Computed values

Formula  Symmetry  Method  Density-of-states mass of the electrons [mₑ]  Electron mass in the lightest direction [mₑ]  Electron mass in the heaviest direction [mₑ]  Electrons' distance to the next band at their edge [eV]  Density-of-states mass of the holes [mₑ]  Hole mass in the lightest direction [mₑ]  measured
wurtz-stannite Li₂CdGeO₄  -  r2SCAN  0.37  0.33  0.41  2.79  6.57  1.17  -
RhSeCl  P6₃mc, #186  r2SCAN+rVV10  4.39  0.86  1.63  0.31  6.45  1.68  -
Rb₂NaInI₆  Fm3̄m, #225  r2SCAN+rVV10  0.27  0.28  0.28  2.97  5.09  1.25  -
ε-indium(II) selenide  -  r2SCAN+rVV10  0.12  0.09  0.15  1.19  0.67  0.11  InSe (phase not stated): electron mass = 0.143 m_e; InSe (γ, R3m): hole mass = 0.73 m_e (in the basal plane, photoluminescence)
Ag₂PtBr₆  R3̄, #148  r2SCAN+rVV10  5.03  1.29  1.90  0.44  7.95  2.14  -
In2SeS  C2/c  r2SCAN+rVV10  0.51  0.14  0.93  0.59  1.11  0.23  -
1T-tin(IV) sulfide  -  r2SCAN+rVV10  1.73  0.37  0.93  3.42  5.68  0.49  -
2H epsilon-gallium(II) selenide  -  r2SCAN  0.14  0.14  0.15  0.95  0.61  0.14  hole mass = 1.1 m_e (epsilon (AB stacking), in the basal plane, 85 K, ARPES); GaSe (phase not stated): electron mass = 1.6 m_e (along c)
Ge₃Te₂I₂  R3̄m, #166  r2SCAN+rVV10  1.39  0.40  6.85  0.00  0.23  0.11  -
chromium sulfur bromide  P4₂/mmc, #131  r2SCAN  0.44  0.10  2.49  0.28  1.21  0.38  -
AlGeSe  R3̄m, #166  r2SCAN+rVV10  1.74  0.49  0.77  0.31  1.61  0.27  -
Tl₄BaS₃  I4/mcm, #140  r2SCAN  0.45  0.18  0.36  0.84  0.32  0.18  -